PBEsol run on (010)-oriented BaRu₂Ge₂ surface [Fddd, No. 70], 13.1 Å slab finished: electron work function = 3.9 eV
r2SCAN run on Mn₆Cu₅AuGa₆ [P6̄2m, No. 189], intermediate pair finished: mean density of states in a window of roughly ±0.4 eV centred on E_F = 0.434 states/eV per atom, spin polarisation near the Fermi level = -52.69 %, total spin magnetic moment of the cell = 44.64 Bohr magnetons, largest single-site spin moment (m_max) = 3.972 Bohr magnetons
HSE12s run on (100)-oriented Rb₂CrCl₄ surface [I4/mmm, No. 139], 9.9 Å slab finished: IP = 4.1 eV
SCAN run on L12 NbAl₃ finished: calculated band gap = 0.0 eV [expt.: NbAl3 (phase not stated): band gap = 0 eV (metallic, no gap)]
r2SCAN run on TaRu₃ [P6₃/mmc, No. 194] finished: mean density of states in a window of roughly ±0.4 eV centred on E_F = 1.079 states/eV per atom
PBEsol run on (112̄0)-oriented IrCo surface [P6̄m2, No. 187], 6.6 Å slab finished: electron work function = 4.8 eV
HSE06 run on RbTlC₂O₆ [R3̄, No. 148] finished: a-axis lattice constant = 5.058 angstrom, c-axis lattice parameter = 20.17 angstrom
MACE-MPA-0 (machine-learned potential) run on Li₃PO₄ [I4̄2m, No. 121] finished: ΔE_f = -2.5 eV per atom [expt.: Li3PO4 (Pmn21): formation enthalpy = -2096 kJ/mol (powder, 298.15 K, evaluated thermochemical data)]
HSE06 run on Sr₄Zn₃Ga [Pmm2, No. 25], neutral Zn monovacancy (site 1 of 3), supercell of 32 atoms finished: mean density of states in a window of roughly ±0.4 eV centred on E_F = 0.657 states/eV per atom
PBEsol run on Ru₄RhAl₅ [P4/mmm, No. 123], Co replacing Ru (site 1 of 2), 1 out of 16 finished: substitutional energy = 0.1 eV
WC run on zinc-blende ZnPo, Au replacing Zn, 1 out of 16 finished: calculated energy gap between occupied and unoccupied states = 0.000 eV
r2SCAN run on LaAuGa₂ [Cmcm, No. 63] finished: ΔE_f = -0.7 eV per atom